## HfZr2GeC4 (space group P3m1), using the HfZr2SiC4 cell parameters
LAK results
computed bandgap energy: 1.16 eV

## LaOBr (space group P4/nmm)
r²SCAN+D3(BJ)-ATM results
computed bandgap energy: 4.24 eV
expt.: band gap 5.35 eV (powder, diffuse reflectance)

## RbAgMgCl4 (space group I4mm)
HSE06 hybrid DFT results
computed bandgap energy: 4.03 eV

## Pt3Zn (space group P4/mmm)
HSE06 hybrid DFT results
computed bandgap energy: 0.00 eV

## Li2TlCl3 (space group Immm)
r²SCAN0 results
computed bandgap energy: 5.74 eV

## Al2PAsO8 (space group Cmmm), using the Al2PSbO8 cell parameters
r2SCAN meta-GGA results
computed bandgap energy: 1.62 eV

## HfO2 (space group Pca21), under uniaxial strain of -3% in the [001] direction
r2SCAN meta-GGA results
computed bandgap energy: 5.03 eV
expt.: unstrained HfO2 (amorphous): band gap 5.7 eV (electron energy loss spectroscopy)

## Mg2Sc2N2SO (space group I4/mmm)
HSE06 hybrid DFT results
computed bandgap energy: 1.97 eV

## CaPdAlSi2 (space group I-4m2)
DFT (PBEsol) results
computed bandgap energy: 0.00 eV

## Hf3Ag (space group P4/mmm)
DFT-LDA results
computed bandgap energy: 0.00 eV

## PbO2 (space group C2/m)
r²SCAN+SOC results
remark: doubtful: the gap is so narrow that the bands may be crossed or inverted
computed bandgap energy: 0.11 eV
expt.: PbO2 (β, P42/mnm): optical gap 1.7 eV

## PbBiVO5 (space group P-1), at 7.5 GPa
r²SCANh results
computed bandgap energy: 3.49 eV

## MoPt3 (space group I4/mmm)
AM05 results
computed bandgap energy: 0.00 eV

## NaLiSnF6 (space group P312), using the NaLiTiF6 cell parameters
QSGW results
computed bandgap energy: 11.92 eV

## MnRhPtSn (space group F-43m)
rSCAN results
computed bandgap energy: 0.00 eV

## InGaTe (space group P3m1), under uniaxial strain of -1% in the [0001] direction
HSE06 hybrid DFT results
computed bandgap energy: 0.00 eV